Simulation summary

ZrTaSnS6 (space group Cm), sheet, 1 layer | LDA | near-Fermi-level density of states (DOS, window half-width ≈ 0.2 eV) 0.245 states/eV per atom
NiCoSi<sub>4</sub> (space group Pmmn), neutral Si antisite on the Ni site, supercell size: 24 atoms, reference: pure elements | LDA (remark: doubtful: it includes the strain energy of another functional's geometry) | formation enthalpy 3.1 eV
NbYC<sub>2</sub> (space group R-3m), neutral Nb antisite on the Y site, 28 atoms per supercell | PBEsol | near-Fermi-level density of states (DOS, window half-width ≈ 0.4 eV) 0.242 states/eV per atom
tetradymite-type Sb<sub>2</sub>SeTe<sub>2</sub>, Te-site I, 1 out of 14 | LDA (remark: doubtful: it includes the strain energy of another functional's geometry) | substitution energy E<sub>sub</sub> -0.2 eV
CaN2 (space group I4/mmm), neutral N vacancy, 24-atom cell, N-rich | PBE | formation enthalpy 0.1 eV
Mo<sub>2</sub>S<sub>3</sub>Se (space group P2<sub>1</sub>/m), atomically thin sheet, 2 ML | LDA | E<sub>vac</sub> − E<sub>CBM</sub> 4.7 eV
TiHfO<sub>4</sub> (space group P2<sub>1</sub>/m) | revTPSS (remark: doubtful: it includes the strain energy of another functional's geometry) | ΔE<sub>f</sub> -3.2 eV atom⁻¹; vs lab value: TiHfO4 (orthorhombic alpha-PbO2 type, disordered, Pbcn): formation enthalpy -2034 kJ/mol (powder, 298 K, oxide-melt solution calorimetry with tabulated oxide enthalpies)
WMo<sub>2</sub>Se<sub>3</sub>Te<sub>3</sub> (space group Cm) | PBE+D3(BJ) | cell volume per atom 22 Å³ per atom
GeSn<sub>7</sub> (space group P-43m), Ge-site P, 1 out of 4 | r2SCAN (remark: doubtful: it includes the strain energy of another functional's geometry) | substitution energy E<sub>sub</sub> 0.3 eV
GaInS<sub>2</sub> (space group R3m), atomically thin sheet, 1 ML | r2SCAN+rVV10 (remark: doubtful) | E<sub>vac</sub> − E<sub>CBM</sub> 4.4 eV
Al<sub>2</sub>CuAg<sub>2</sub>, slab model of the (001) surface, approximately 9 Å in thickness, {110}-oriented in the parent tetragonal frame, gold in place of the outermost silver | LDA (VWN) | near-Fermi-level density of states (DOS, window half-width ≈ 0.2 eV) 0.324 states/eV per atom
cubic SrSi<sub>2</sub>, Si-site Sb, 1 out of 16 | PBE | calculated ε(lowest unoccupied) − ε(highest occupied) 0.000 eV